{"compound": "Mg2Si", "space_group": "P4/nmm", "method": "MACE-MPA-0 (machine-learned potential)", "average volume per atom [Å³/atom]": 19.9, "measured": "Mg2Si (Fm-3m): volume = 21.22 Å³/atom (diffraction)"}
{"compound": "CdMg2SO2", "space_group": "Cm", "method": "PBEsol", "average volume per atom [Å³/atom]": 15.7}
{"compound": "Cs2KCu3As2", "space_group": "R-3m", "method": "PBEsol", "average volume per atom [Å³/atom]": 28.1}
{"compound": "Sr2SiGeN4", "space_group": "I-4", "method": "r2SCAN", "remark": "doubtful", "average electron effective mass [m_0]": 0.34}
{"compound": "Cd4SnGeO8", "space_group": "C2/m", "system": "+1% biaxial strain in the (010) plane", "method": "r2SCAN", "remark": "without LO-TO splitting", "highest Γ-point phonon frequency [cm⁻¹]": 630}
{"compound": "triclinic Pb2HfZrO6", "space_group": "P1, No. 1", "system": "at 3 GPa", "method": "PBEsol", "average volume per atom [Å³/atom]": 13.9}
{"compound": "tetragonal TiVCo2As2", "space_group": "P-4m2, No. 115", "method": "PET-OMat-S (machine-learned potential)", "elastic stiffness c44 [GPa]": 82.34, "Poisson's ratio from the Hill-averaged bulk and shear moduli": 0.271, "longitudinal wave velocity of the polycrystalline aggregate [km s⁻¹]": 5.962, "polycrystalline transverse sound velocity [km s⁻¹]": 3.340, "θD^el [K]": 454.8}
{"compound": "ReSSe", "space_group": "C2/m", "method": "r2SCAN+rVV10", "remark": "without LO-TO splitting", "highest Γ-point phonon frequency [cm⁻¹]": 354}
{"compound": "tetragonal Pb5SSe2Te2", "space_group": "I4mm, No. 107", "method": "r2SCAN", "average volume per atom [Å³/atom]": 31.6}
{"compound": "tetragonal HfPd6In", "space_group": "P4/mmm, No. 123", "method": "LDA", "average volume per atom [Å³/atom]": 15.1}
{"compound": "rock-salt scandium monosulfide", "method": "PBEsol", "average volume per atom [Å³/atom]": 17.0, "measured": "volume = 17.23 Å³/atom (diffraction)"}
{"compound": "AgTaCl6", "space_group": "R-3", "system": "-0.75% biaxial strain in the (0001) plane", "method": "RS-DDH+SOC", "calculated minimum direct energy gap [eV]": 4.033}
{"compound": "scheelite-type lutetium orthovanadate", "space_group": "I41/a, No. 88", "method": "r2SCAN", "E_form [eV atom⁻¹]": -3.23}
{"compound": "hexagonal CaPtCu4", "space_group": "P-6m2, No. 187", "method": "HISS+SOC", "N(E) within ~0.2 eV of EF [states/eV per atom]": 0.258}
{"compound": "zinc-blende InP", "space_group": "F-43m", "method": "DD-RSH-CAM", "calculated minimum direct energy gap [eV]": 1.355, "measured": "band gap = 1.35 eV (300 K)"}
{"compound": "tetragonal Nb2RhSi2", "space_group": "P4/mbm, No. 127", "method": "HSE06", "calculated bandgap [eV]": 0.00}